{"formula": "GdAgS2", "sg": "R3m", "case": "-2.4% biaxial strain in the (0001) plane", "xc": "GGA-PBE", "lattice constant a [Å]": 4.316, "lattice constant c [Å]": 19.78, "density [g/cm³]": 5.140, "mean distance to the nearest neighbour [Å]": 2.553, "shortest distance from Ag to its first shell of neighbours [Å]": 2.501, "longest distance from Ag to its first shell of neighbours [Å]": 2.885}
{"formula": "ordered Ta1.5Nb1.5Ga", "sg": "Pmm2", "xc": "GGA-PBEsol", "lattice constant a [Å]": 5.068, "lattice constant b [Å]": 5.181, "lattice constant c [Å]": 5.126, "density [g/cm³]": 11.86, "mean distance to the nearest neighbour [Å]": 2.612, "shortest distance from Nb to its first shell of neighbours [Å]": 2.503}
{"formula": "CuIn4GaS8", "sg": "F-43m", "xc": "GGA-PBE", "lattice constant a [Å]": 10.70, "density [g/cm³]": 4.605, "mean distance to the nearest neighbour [Å]": 2.432, "shortest distance from Cu to its first shell of neighbours [Å]": 2.344, "longest distance from Cu to its first shell of neighbours [Å]": 2.344}
{"formula": "NaCuS", "sg": "P4/nmm", "case": "+1% biaxial strain in the (001) plane", "xc": "GGA-PBEsol", "lattice constant a [Å]": 3.901, "lattice constant c [Å]": 6.534, "density [g/cm³]": 3.961, "mean distance to the nearest neighbour [Å]": 2.563, "shortest distance from S to its first shell of neighbours [Å]": 2.411, "longest distance from S to its first shell of neighbours [Å]": 2.411}
{"formula": "PtCoB2", "sg": "I-4m2", "case": "+1.5% biaxial strain in the (001) plane", "xc": "GGA-PBE", "lattice constant a [Å]": 3.216, "lattice constant c [Å]": 14.74, "density [g/cm³]": 12.01, "mean distance to the nearest neighbour [Å]": 1.997, "shortest distance from Pt to its first shell of neighbours [Å]": 2.300, "longest distance from Pt to its first shell of neighbours [Å]": 2.806}
{"formula": "Ti3Ta3Al2C4", "sg": "P3m1", "xc": "r²SCAN", "lattice constant a [Å]": 3.101, "lattice constant c [Å]": 18.71, "density [g/cm³]": 8.403, "mean distance to the nearest neighbour [Å]": 2.259}
{"formula": "RbPb2PBr2", "sg": "P-6m2", "case": "-1% biaxial strain in the (0001) plane", "xc": "GGA-PBE", "lattice constant a [Å]": 4.258, "lattice constant c [Å]": 12.63, "density [g/cm³]": 5.784, "mean distance to the nearest neighbour [Å]": 3.179, "shortest distance from Br to its first shell of neighbours [Å]": 3.373, "longest distance from Br to its first shell of neighbours [Å]": 3.376}
{"formula": "high quartz (SiO2)", "case": "-1% biaxial strain in the (0001) plane", "xc": "GGA-PBEsol", "lattice constant a [Å]": 5.035, "lattice constant c [Å]": 5.633, "density [g/cm³]": 2.420, "mean distance to the nearest neighbour [Å]": 1.614, "shortest distance from O to its first shell of neighbours [Å]": 1.614, "longest distance from O to its first shell of neighbours [Å]": 1.614, "lab value": "unstrained SiO2 (β-quartz, P6222): a = 5.01, c = 5.47 Å, density = 2.53 g/cm³"}
{"formula": "TeMoS6", "sg": "P4/mmm", "case": "at 5 GPa", "xc": "GGA-PBEsol", "lattice constant a [Å]": 4.719, "lattice constant c [Å]": 9.504, "density [g/cm³]": 3.264, "mean distance to the nearest neighbour [Å]": 2.318, "mean distance from the S site to its 2 nearest neighbours [Å]": 2.365}
{"formula": "AuCuSn2", "sg": "P-6m2", "case": "-0.8% biaxial strain in the (0001) plane", "xc": "GGA-PBE", "lattice constant a [Å]": 4.275, "lattice constant c [Å]": 10.78, "density [g/cm³]": 9.692, "mean distance to the nearest neighbour [Å]": 2.687, "shortest distance from Cu to its first shell of neighbours [Å]": 2.494, "longest distance from Cu to its first shell of neighbours [Å]": 2.765}
{"formula": "ordered W0.5Mo0.5Se2", "sg": "C2/m", "case": "-1.5% uniaxial strain along [010]", "xc": "PBE+D3(BJ)", "lattice constant a [Å]": 26.20, "lattice constant b [Å]": 3.231, "lattice constant c [Å]": 5.698, "density [g/cm³]": 8.406, "mean distance to the nearest neighbour [Å]": 2.525, "shortest distance from Se to its first shell of neighbours [Å]": 2.522}
{"formula": "NiIn2", "sg": "I4/mcm", "xc": "GGA-PBE", "lattice constant a [Å]": 6.458, "lattice constant c [Å]": 5.508, "density [g/cm³]": 8.337, "mean distance to the nearest neighbour [Å]": 2.754}
{"formula": "Pb7Bi4Se13", "sg": "C2/m", "case": "-0.5% uniaxial strain along [100]", "xc": "GGA-PBEsol", "lattice constant a [Å]": 13.93, "lattice constant b [Å]": 4.213, "lattice constant c [Å]": 23.48, "density [g/cm³]": 8.039, "mean distance to the nearest neighbour [Å]": 2.889, "shortest distance from Se to its first shell of neighbours [Å]": 2.773, "lab value": "Pb7Bi4Se13 (C2/m): a = 13.991, b = 4.262, c = 23.432 Å (300 K, on the paper's own axes); unstrained Pb7Bi4Se13 (monoclinic, C2/m): density = 7.96 g/cm³ (single crystal, 298 K, calculated from X-ray cell, X-ray diffraction)"}
{"formula": "CdHgAsCl", "sg": "P3m1", "case": "at 0.5 GPa", "xc": "GGA-PBE", "lattice constant a [Å]": 4.507, "lattice constant c [Å]": 7.045, "density [g/cm³]": 5.674, "mean distance to the nearest neighbour [Å]": 2.630, "mean distance from the As site to its 4 nearest neighbours [Å]": 2.599}
{"formula": "HfWO5", "sg": "I4mm", "xc": "GGA-PBE", "lattice constant a [Å]": 5.322, "lattice constant c [Å]": 9.676, "density [g/cm³]": 5.359, "mean distance to the nearest neighbour [Å]": 1.879, "shortest distance from Hf to its first shell of neighbours [Å]": 1.996, "longest distance from Hf to its first shell of neighbours [Å]": 2.022}
{"formula": "Sn2PbSi", "sg": "Pmm2", "xc": "GGA-PBEsol", "lattice constant a [Å]": 4.452, "lattice constant b [Å]": 4.510, "lattice constant c [Å]": 6.407, "density [g/cm³]": 6.101, "mean distance to the nearest neighbour [Å]": 2.703, "shortest distance from Pb to its first shell of neighbours [Å]": 2.705}